First-principles data

formula  symmetry  case  experiment  method  remark  result
fergusonite YNbO4  C2/c  nitrogen replacing oxygen (NO) (3-fold site), 12.5% N substitution  YNbO4 (C2/c): optical gap 4.4 eV (at an unstated temperature, from Tauc plots of transmittance, on a single crystal)  HSE06@PBE  -  computed maximum gap around the Fermi energy 2.597 eV; computed gap between the highest occupied and lowest unoccupied levels 1.841 eV; total spin moment per cell 1 μ_B; largest local magnetic moment (spin contribution) 0.250 μ_B
monoclinic ordered Ga0.25Al0.75P0.75As0.25  Cm  neutral vacancy on the aluminum sublattice (VAl) (next to 2 As and 2 P), 32-atom supercell, -1% in-plane biaxial strain, (001)-oriented in the ordered crystal's frame  -  DFT-PBEsol  -  computed maximum gap around the Fermi energy 0.837 eV; computed gap between the highest occupied and lowest unoccupied levels 0.000 eV
trigonal ordered Ga0.5Al0.5N  P3m1  -  -  MS2  -  computed maximum gap around the Fermi energy 2.615 eV; computed gap between the highest occupied and lowest unoccupied levels 2.615 eV
InAl2As3  P3m1  -  -  PBE+rVV10L  -  computed maximum gap around the Fermi energy 1.019 eV; computed gap between the highest occupied and lowest unoccupied levels 1.019 eV
Bi2 Ge1 Te4  -  two-dimensional (2D) nanosheet, with +3% equibiaxial strain applied in the sheet plane  -  r²SCAN+rVV10  -  computed maximum gap around the Fermi energy 0.229 eV; computed gap between the highest occupied and lowest unoccupied levels 0.229 eV
rhombohedral Al2 Ga1 N6 Sc3  R3  neutral vacancy on the nitrogen sublattice (VN) (site 2 of 4), supercell of 24 atoms  -  DFT-r2SCAN  -  computed maximum gap around the Fermi energy 1.123 eV; computed gap between the highest occupied and lowest unoccupied levels 0.476 eV
Cd4S3Se  P3m1  neutral S-on-Se antisite, 32-atom cell  -  DFT-PBE  -  computed maximum gap around the Fermi energy 1.091 eV; computed gap between the highest occupied and lowest unoccupied levels 1.091 eV
In2SeS  P-6m2  -  -  HSE06@PBE  -  computed maximum gap around the Fermi energy 1.102 eV; computed gap between the highest occupied and lowest unoccupied levels 1.102 eV
CdI2-type HfSe2  -  phosphorus replacing selenium (PSe), 5.56% P substitution  undoped HfSe2 (P-3m1): band gap 1.1 eV  DFT-PBE  -  computed maximum gap around the Fermi energy 0.311 eV; computed gap between the highest occupied and lowest unoccupied levels 0.000 eV
trigonal Br1 I5 Pb3  P3m1  selenium replacing iodine (SeI) (site 1 of 5), site fraction 1/20  -  HSE03  -  computed maximum gap around the Fermi energy 2.328 eV; computed gap between the highest occupied and lowest unoccupied levels 0.039 eV; total spin moment per cell 1 μ_B; largest local magnetic moment (spin contribution) 0.278 μ_B
orthorhombic ordered Hf0.25Zr0.25Ti0.5O2  Pmm2  nitrogen replacing oxygen (NO) (site 4 of 8), site fraction 1/16  -  DFT-r2SCAN  doubtful  computed maximum gap around the Fermi energy 0.952 eV
orthorhombic ordered In0.625Ga0.25Al0.125Sb  Amm2  -  -  DFT-r2SCAN  -  computed maximum gap around the Fermi energy 0.228 eV; computed gap between the highest occupied and lowest unoccupied levels 0.228 eV